{"compound": "Lu3O4Br", "space_group": "Cmcm", "method": "HSE", "computed energy band gap [eV]": 5.72}
{"compound": "KBaPb2Hf2TiTaS12", "space_group": "P-1", "method": "HSE", "computed energy band gap [eV]": 1.44}
{"compound": "lutetium zinc sulfide Lu₂ZnS₄", "space_group": "P3m1", "method": "HSE", "computed energy band gap [eV]": 1.96, "measured": "Lu2ZnS4 (olivine type, Pnma): band gap 3.7 eV"}
{"compound": "Ba3Lu2Y2O9", "space_group": "R3", "method": "HSE", "computed energy band gap [eV]": 4.93}
{"compound": "GaAl₄Sb₄As", "space_group": "I4̄", "method": "TASK", "computed energy band gap [eV]": 2.02}
{"compound": "NaSr₂SbO", "space_group": "P4/mmm", "method": "G0W0 with spin-orbit coupling", "computed energy band gap [eV]": 1.42}
{"compound": "LaRhWO6", "space_group": "C2/m", "method": "r²SCAN+U", "computed energy band gap [eV]": 1.66}
{"compound": "Ba3AsN", "space_group": "P63/mmc", "method": "r²SCAN+rVV10", "computed energy band gap [eV]": 1.06}
{"compound": "In2GaTe4", "space_group": "R-3m", "method": "optB86b-vdW", "computed energy band gap [eV]": 0.00}
{"compound": "LiCa₂Y₂AsS₄", "space_group": "C2/m", "method": "TASK", "computed energy band gap [eV]": 1.39}
{"compound": "sodium lithium beryllium fluoride NaLiBeF₄", "space_group": "Pnma", "method": "HSE", "computed energy band gap [eV]": 9.98}
{"compound": "Si₈C₈H₃", "space_group": "P6₃", "method": "HSE", "computed energy band gap [eV]": 3.66}
{"compound": "AlZrO₂N", "space_group": "P6₃/mmc", "method": "HSE", "computed energy band gap [eV]": 2.80}
{"compound": "Ge₄SeS₇", "space_group": "Cc", "method": "optB86b-vdW", "computed energy band gap [eV]": 1.47}
{"compound": "Sr₁₈NiTi₆Si₂O₃₆", "space_group": "Fmmm", "method": "HSE", "computed energy band gap [eV]": 1.95}
{"compound": "K₃Na₂AlGe₂S₈", "space_group": "P1", "method": "r²SCAN", "computed energy band gap [eV]": 3.05}
{"compound": "strontium copper phosphide SrCuP₃", "space_group": "P2₁2₁2₁", "method": "r²SCAN", "computed energy band gap [eV]": 0.92}
{"compound": "tantalum platinum aluminum antimonide Ta₁₈Pt₂AlSb₃", "space_group": "P3̄", "method": "r²SCAN+rVV10", "computed energy band gap [eV]": 0.00}
{"compound": "yttrium gallium selenide YGaSe₃", "space_group": "R3m", "method": "DD-r²SCANH with spin-orbit coupling", "computed energy band gap [eV]": 1.18}
{"compound": "Y2NH2", "space_group": "P-3m1", "method": "r²SCAN+D4", "computed energy band gap [eV]": 0.00}
{"compound": "potassium vanadium oxide KVO₃", "space_group": "Pbcm", "method": "r²SCAN+rVV10", "computed energy band gap [eV]": 3.41, "measured": "band gap 3.1 eV (powder, 295 K, diffuse reflectance)"}
{"compound": "Fe-Ni compound Fe₂Ni", "space_group": "I4/mmm", "method": "r²SCAN", "computed energy band gap [eV]": 0.00}
{"compound": "cadmium rhenium oxide CdRe₂O₈", "space_group": "P3̄m1", "method": "HSE", "computed energy band gap [eV]": 5.53}
{"compound": "Ti3SnO7", "space_group": "P21/m", "method": "HSE", "computed energy band gap [eV]": 2.64}